Computed values

formula & system & functional & V/N [Å^3/atom] & experiment \\
\hline
3C-AlN & +1.5% [111] uniaxial strain & PBEsol+D3(BJ) & 10 & unstrained AlN (P63mc): volume = 10.43 Å³/atom (diffraction) \\